DFT results

Compound	Symmetry	System	Theory	Remark	Result	measured
In4AuAg	P-6m2	-	r2SCAN+SOC	doubtful	N(E) within ~0.4 eV of E_F 0.306 states/eV per atom	-
NiCo2Mo3Si3	P3m1	[1-100] axis strained by +2%, remaining dimensions unchanged	hybrid DFT (HSE06)	-	N(E) within ~0.2 eV of E_F 0.413 states/eV per atom; E_strain 4.241 meV per atom; uniaxial tensile stress (negative in compression) 4.818 GPa	-
TaAsS	P4/nmm	-	DFT (r2SCAN)	-	N(E) within ~0.2 eV of E_F 0.664 states/eV per atom	-
Ni4PdIrGe4Si2	I4mm	-	r2SCAN+rVV10+SOC	-	calculated energy gap 0.0 eV	-
RhTi2	I4/mmm	external pressure of 5 GPa	DFT (PBEsol)	-	N(E) within ~0.2 eV of E_F 0.448 states/eV per atom; mean Fermi velocity ⟨v_F⟩ 4.362 10⁵ m/s	-
hcp Ar	P6_3/mmc	external pressure of 4 GPa	HSE06+D3	-	calculated minimum direct band gap 10.87 eV; harmonic mean of the directional hole effective masses 1.813 m0	Ar (solid, Fm-3m) at ambient pressure: band gap 14.17 eV (Wannier exciton series limit, exciton absorption spectra)
PbCsBr3	P4/mbm	-1% [001] uniaxial strain	B3LYP	-	calculated energy gap 3.2 eV	-
ZnBaO2	P3_121	+2% [0001] uniaxial strain	hybrid DFT (HSE06)	-	volume per atom 17 Å^3/atom	unstrained ZnBaO2 (P3121): volume 17.00 Å³/atom (diffraction)
InBa2SbP	P2_1/m	external pressure of 2 GPa	HSE03	-	N(E) within ~0.2 eV of E_F 0.414 states/eV per atom	-
CrK2Cl2Br2	I4/mmm	-	SCAN	-	E_form -1.8 eV atom⁻¹	-
Bi2In	P6/mmm	-0.8% [1-100] uniaxial strain	DFT (r2SCAN)	-	N(E) within ~0.2 eV of E_F 0.498 states/eV per atom	-
RuMo2Ti2	I4/mmm	-	hybrid DFT (HSE06)	-	N(E) within ~0.2 eV of E_F 0.366 states/eV per atom	-
Hg4AgBa2Sb3	P-4m2	in the Ba2AgAu4Sb3 lattice	hybrid DFT (HSE06)	-	calculated energy gap 0.0 eV	-
Ba2ZnAg3Sn4	P-4m2	-	LAK	doubtful: it includes the strain energy of another functional's geometry	E_form -0.3 eV atom⁻¹	-
Mg4S2SeTe	P3m1	(0001) biaxial strain, ε_∥ = +2%, ε_⊥ = 0	DFT (PBEsol)	without LO-TO splitting	highest optical phonon frequency at Γ 343 cm-1	-
Hf2N2Se	P6_3/mmc	-	DFT (PBEsol)	-	onset energy of strong light absorption (abs. coeff. 10/μm) 2.660 eV; R at 589 nm 30.29 %; refractive index at a wavelength of 589 nm 3.448; absorption index k at 589 nm 0.011; refractive index at a wavelength of 193 nm 2.378; absorption index k at 193 nm 2.181	-
3C-SiC	F-43m	+1% isotropic strain within the (111) plane	GFN1-xTB (tight binding)	-	harmonic mean of the directional hole effective masses 0.767 m0; E_strain 3.416 meV per atom; average in-plane normal stress (+ tensile, − compressive) 4.763 GPa	unstrained SiC (3C, F-43m): hole mass 0.45 m_e
2H delafossite CuYO2	-	-4.5% isotropic strain within the (0001) plane	hybrid DFT (HSE06)	-	volume per atom 14 Å^3/atom	-
CuNi5	P-6m2	-1.5% isotropic strain within the (0001) plane	SevenNet-l3i5 (machine-learned potential)	-	E_strain 5.775 meV per atom; average in-plane normal stress (+ tensile, − compressive) -5.841 GPa	-
Cu4FeHf	F-43m	-	BLYP	doubtful: it includes the strain energy of another functional's geometry	E_form 0.1 eV atom⁻¹	-
Ti7Te	Fm-3m	-	DFT (r2SCAN)	-	Hill-averaged Poisson ratio 0.346	-
Ni3Fe2Ge	P-3m1	-	CHGNet 0.3.0 (machine-learned potential)	-	volume per atom 12 Å^3/atom	-
Ga2B3N5	Cm	-0.75% biaxial strain in the (010) plane	hybrid DFT (HSE06)	-	lattice parameter a 9.087 Å; cell parameter along the b axis 2.775 Å; c-axis lattice parameter 6.872 Å; mass per unit volume 5.234 g/cc; average nearest-neighbor distance ⟨d_NN⟩ 1.625 Å; shortest bond length from N to its first coordination sphere 1.529 Å	-
RePtS4	C2/m	-	rev-vdW-DF2	-	E_form -0.3 eV atom⁻¹	-